Within r²SCAN+U+rVV10, Cu15O8 (space group R-3m) (remark: the magnetic order is undecided) is found to have a magnetic moment of 0.04 μ_B/atom.

La2CuScO6 (space group P21/c) was studied in DFT-r2SCAN, where its shear elastic modulus equals 81 GPa and its Young's modulus E equals 208 GPa.

K2LaTh5O11N (space group P21/m) was studied in DFT-HSE06, where its magnetic moment equals 0.00 μ_B/atom.

CeMnGe (space group P4/nmm) was studied in DFT-PBEsol, where its Hubbard-I promotion energy of an f electron into empty conduction states equals 1.4 eV.

Within DFT-r2SCAN, B23C18N23 (space group P-6m2) is found to have a magnetic moment of 0.00 μ_B/atom.

Within HSE06 with spin-orbit coupling, In3Al7Sb10 (space group Cm) is found to have a ΔE_g (smallest vertical gap minus band gap, HSE06 with SOC) of 0.00 eV and a spin–orbit lowering of the HSE06 gap E_g of 0.24 eV.

Within derived from a search for surface states (r²SCAN), Mg7Zn3O10 (space group Pmmm) (remark: may differ on a face or cut of like energy) is found to have a surface-to-bulk band gap ratio (semilocal DFT) of 88 %.

Within DFT-r2SCAN, HfSnO4(110) surface (space group Pmmm) (remark: may be polar) is found to have a surface energy per unit area of 1.53 J/m^2.

Ca2Si (space group P63/mmc) was studied in HSE06+D3, where its formation enthalpy equals 0.01 eV atom⁻¹. In the lab, Ca2Si (Pnma) shows a formation enthalpy of -168 kJ/mol (powder, 298 K, Knudsen effusion mass spectrometry and microbalance).

Rb2HfO2(O2) (space group C2/c) was studied in PBE0, where its formation enthalpy equals -2.19 eV atom⁻¹.

SrSeO3 (space group Pnma) was studied in r²SCAN+rVV10, where its V/N equals 15.0 A^3/atom. Experiment gives SrSeO3 (P21/m) a volume of 15.29 Å³/atom (295 K, diffraction).

LiInAlSbO6 (space group Pna21) was studied in r²SCAN+rVV10, where its formation enthalpy equals -2.21 eV atom⁻¹.

Within DFT-r2SCAN, MoTeO6 (space group R-3) is found to have a theoretical minimum direct energy gap of 2.49 eV.

ZrRhIr2Au2 (space group C2/m) was studied in DFT (LDA), where its V/N equals 15.4 A^3/atom.

Gd4Au2O9(010) surface (space group Pbcn) was studied in DFT-r2SCAN, where its surface energy per unit area equals 1.18 J/m^2.

The (101) surface of Ba10CuB5N12 (space group P4/mmm) was studied in DFT-r2SCAN (remark: may be polar), where its surface energy per unit area equals 0.68 J/m^2.

MoAs2Te2 (space group P3m1) was studied in r²SCAN+rVV10, where its V/N equals 25.8 A^3/atom.

LiCaYMg3N4 (space group Pc) was studied in DFT-r2SCAN, where its shear elastic modulus equals 91 GPa and its Young's modulus E equals 218 GPa.

KNa(HNO3)4(NO3)2 (space group P1) was studied in r²SCAN+rVV10, where its ρ_calc equals 2.03 g cm⁻³, its formation energy with respect to competing phases equals 20 meV per atom and its cohesive energy per atom equals 3.73 eV atom⁻¹.

SrMgZn3Se5 (space group P213) was studied in r²SCAN+rVV10, where its compression modulus equals 49 GPa.

Within r²SCAN+rVV10, Bi2Se (space group P-3m1) is found to have a formation enthalpy of -0.22 eV atom⁻¹.

Within DFT-r2SCAN, MgB12C2 (space group Imma) is found to have a shear elastic modulus of 227 GPa and a Young's modulus E of 514 GPa.

Within the study of adsorption in HSE06 (starting from r²SCAN's structures), the (110) surface of TmLuCl6 (space group C2/c) is found to have a CO adsorption energy (HSE06) of -0.42 eV.

Within HSE06+D3, TlYSe2 (space group R-3m) is found to have a theoretical minimum direct energy gap of 2.57 eV, a theoretical SOC-corrected band gap of 1.54 eV, a ρ_calc of 6.81 g cm⁻³ and a formation energy with respect to competing phases of -44 meV per atom. In the lab, TlYSe2 (monoclinic) shows a density of 6.34 g/cm³ (X-ray).

LaMnTi2O6 (space group Pmc21) was studied in DFT-r2SCAN, where its shear elastic modulus equals 75 GPa and its Young's modulus E equals 196 GPa.

Within rev-vdW-DF2, NbSeS (space group P321) is found to have a magnetic moment of 0.00 μ_B/atom.

Ni4Zn3Ge(110) surface (space group Im-3m) (spin-paired calculation) was studied in DFT-r2SCAN, where its surface energy per unit area equals 1.43 J/m^2.

Within r²SCAN+rVV10, N3SO2F (space group Cc) is found to have a depth of the in-gap state of the self-trapped hole of 1.42 eV and a hole self-trapping energy of 0.53 eV.

Within DFT-HSE06, Ba3Sr9Bi4I4Br8 (space group P4/mmm) is found to have a theoretical band gap E_g of 1.53 eV.

Within DFT-r2SCAN, Co2PtGe4As2(30-2) surface (space group P21/c) is found to have a WF of 4.76 eV.

Within r²SCAN+rVV10, BaInAsTe(001) surface (space group P21/c) is found to have a surface energy per unit area of 0.37 J/m^2.

Within DFT-r2SCAN, KHf5Se8(20-1) surface (space group C2/m) is found to have a surface energy per unit area of 0.27 J/m^2.